WO₃ [No. 129] ((001)-plane biaxial strain: -1%) was studied in GW (G₀W₀@PBE), where its calculated electronic band gap equals 1.18 eV. Experimentally, unstrained WO3 (P21/c) has a band gap of 2.6 eV (bulk).
GeSi4 [C2/m] (+2% uniaxial strain along [010]) was studied in GFN1-xTB (tight binding), where its electron band mass equals 0.40 mₑ.
MgZn2S2Se [P3m1] was studied in DFT (PBE), where its calculated electronic band gap equals 1.85 eV.
Within PET-OMAD-S (machine-learned potential), w-BN [No. 186] ((101̄0)-plane biaxial strain: -3%) is found to have a total energy per atom referenced to zero strain of 34.49 meV/atom and an average of the two in-plane principal stresses (tension taken as positive) of -33.24 GPa.
ZrSiC2 [P63mc] was studied in DFT (LDA) (remark: doubtful: it includes the strain energy of another functional's geometry), where its E_form equals 0.04 eV atom⁻¹.
WMoO6 [C2/m] was studied in DFT (PBE), where its min. NN distance for W equals 1.918 Å.
Within PET-OMat-S (machine-learned potential), CrB-type CaSi (at a pressure of 4 GPa) is found to have an average volume per atom of 22.3 Å³ per atom. When CaSi (Cmcm) at ambient pressure is measured, the volume is 24.22 Å³/atom (diffraction).
Within SevenNet-0 (machine-learned potential), ScGaAl₂O₆ [No. 146] is found to have an elastic constant C44 of 82.63 GPa, a Poisson's ratio (Voigt–Reuss–Hill average) of 0.299, a polycrystalline P-wave velocity of 8.461 km s⁻¹, a speed of sound (shear waves, polycrystal) of 4.528 km s⁻¹ and a θD from elastic constants of 702.6 K.
K₄AgAuP₂ [No. 12] (ordered, space group C2/m, 33% unlike pairs) was studied in optB88-vdW (remark: doubtful: it includes the strain energy of another functional's geometry), where its configurational energy relative to the ordered C2/m structure containing 100% unlike pairs equals 0.991 meV/atom.
Zn₂AsBr [No. 156] was studied in HSE03 (remark: doubtful: the step to a band edge, which was taken from another method's bands, may not hold here), where its calculated electronic band gap equals 0.00 eV.
scheelite-type AgTcO₄ (at a pressure of 3 GPa) was studied in DFT (r2SCAN), where its average volume per atom equals 12.9 Å³ per atom. Experimentally, AgTcO4 (I41/a) at ambient pressure has a volume of 13.84 Å³/atom (100 K, diffraction).
Within DFT (PBEsol), ordered Mg₂Hf₀.₅Zr₀.₅O₄ [No. 12] (with the lattice vectors of Mg₄HfTiO₈) (remark: doubtful) is found to have a hole effective mass (harmonic mean over directions) of 1.544 mₑ.
Sc₂InGaAl₂N₆ [No. 1] was studied in PW91 (remark: doubtful: it includes the strain energy of another functional's geometry), where its configurational energy relative to the ordered C2 structure containing 71% unlike pairs equals -4.756 meV/atom.
Within rev-vdW-DF2, GeSb₂S₄ [No. 160] (uniaxial [112̄0] strain of +4.5%) is found to have an a-axis lattice constant of 3.868 Å, a lattice constant c of 37.11 Å, a density ρ of 4.481 g/cm³, a mean nearest-neighbour distance of 2.641 Å, a shortest S–X distance (X in the first shell) of 2.488 Å and a longest S–neighbour distance in the first coordination sphere of 2.931 Å.
cubic SnP (uniaxial [001] strain of +4.5%) was studied in DFT (PBEsol) (remark: without LO-TO splitting), where its ω_max(Γ) equals 167 cm^-1.
Within SevenNet-0 (machine-learned potential), CaCuO₂ [No. 123] is found to have an elastic constant C44 of 30.99 GPa, a Poisson's ratio (Voigt–Reuss–Hill average) of 0.282, a polycrystalline P-wave velocity of 6.388 km s⁻¹, a speed of sound (shear waves, polycrystal) of 3.519 km s⁻¹ and a θD from elastic constants of 509.9 K.
Within DFT (LDA), ordered NiZr₀.₅Ti₀.₅O₃ [No. 146] is found to have an electron band mass of 2.48 mₑ.
CsKMoF₆ [No. 216] was studied in DFT (LDA), where its average volume per atom equals 16.8 Å³ per atom.
Within DFT (PBE), 2H-SiC (hexagonal wurtzite as starting point) is found to have an average volume per atom of 10.5 Å³ per atom. Measurements on SiC (P63mc) find a volume of 10.34 Å³/atom (diffraction).
Pd₂Ge [No. 194] (at a pressure of 10 GPa) was studied in DFT (PBEsol), where its average volume per atom equals 13.9 Å³ per atom.
A nanosheet of ZrSn₂PtSe₈ was studied in DFT (PBE), where its calculated electronic band gap equals 0.27 eV.
Within GFN1-xTB (tight binding), cubic BP (uniaxial [111] strain of +3%) (remark: without LO-TO splitting) is found to have an ω_max(Γ) of 775 cm^-1. Experimentally, unstrained BP (zinc blende, F-43m) has a highest zone-centre phonon of 794 cm⁻¹ (300 K, Raman scattering).
Within rVV10, CrNbSe4 [P-6m2] (remark: doubtful) is found to have a density of electronic states g(E) within roughly 0.2 eV on either side of the Fermi level of 0.522 states/eV per atom, a shear modulus (VRH average) of 22.66 GPa, a Young's modulus E in the Hill approximation of 58.48 GPa, an elastic constant C11 of 137.3 GPa, an elastic constant C12 of 46.08 GPa and an elastic constant C13 of 15.01 GPa.
Bi₂OSCl₂ [No. 115] (with the lattice vectors of Bi₂OSBr₂) was studied in DFT (LDA), where its calculated electronic band gap equals 1.06 eV.